Computed values

compound, symmetry, system, method, remark, result, experiment
9R-barium ruthenium trioxide, -, shear strain of +5.4% between the [1-100] and [11-20] directions, DFT-r2SCAN, without LO-TO splitting, highest optical phonon frequency at Γ 677 cm⁻¹, "unstrained BaRuO3 (9-layer polytype, R-3m): highest zone-centre phonon = 625 cm⁻¹ (single crystal, 300 K, Raman scattering)"
Bi₂LaO₄I, "P4/mmm, #123", -, DFT-r2SCAN, -, unit-cell parameter a 4.011 Å; unit cell dimension c 9.775 Å; D_calc 7.895 g/cm3; mean nearest-neighbor separation 2.471 Å, "a = 4.001, c = 9.656 Å (diffraction)"
PdK₂S₂, "Cmc2₁, #36", -, DFT-r2SCAN, -, static dielectric constant 8, -
Rh₂IrHf, "P4/mmm, #123", -, rSCAN, -, ΔHf -0.8 eV atom⁻¹, -
niobium(II) oxide, "Pm-3m, #221", external pressure of 5 GPa, DFT-PBEsol, -, electron-phonon interaction constant lambda 0.455; average distance an electron travels between collisions at 300 K 9.586 nm, -
BaSrPCl, R3m, -, DFT-PBEsol, -, lowest q = 0 optical phonon frequency ν_opt (minus sign if imaginary) 86.59 cm⁻¹, -
Nb₃SeTe₈, "C2/m, #12", shear strain of +2.25% between the [100] and [010] directions, r2SCAN+D3(BJ), -, electronic DOS in a window of about ±0.4 eV centered on the Fermi energy 0.636 states/eV per atom; strain energy per atom 0.524 meV/atom; shear stress component 0.270 GPa, -
InCaO₂I, "C2/m, #12", -, DFT-HSE06, -, lowest q = 0 optical phonon frequency ν_opt (minus sign if imaginary) 47.11 cm⁻¹, -
GaPd₂Mn, "Fm-3m, #225", -, DFT (LDA), -, electronic DOS in a window of about ±0.2 eV centered on the Fermi energy 0.519 states/eV per atom; average electron speed at the Fermi level 5.883 10⁵ m/s; spin polarization P close to the Fermi level -21.91 %; largest single-site spin moment (m_max) 3.680 Bohr magnetons, -
Au₂CaSi₂, "I4/mmm, #139", -, TM, -, volume per atom 18 Å^3/atom, volume = 18.70 Å³/atom (diffraction)
SnCd₃Se₄, "I-42m, #121", -, optPBE-vdW, without LO-TO splitting, highest optical phonon frequency at Γ 164 cm⁻¹, -
MgCaTe2, P4/mmm, -, DFT-PBEsol, -, Voigt–Reuss–Hill shear modulus 27.13 GPa; E_VRH 67.55 GPa; C11 79.45 GPa; C12 34.09 GPa; C13 18.92 GPa; C33 94.54 GPa, -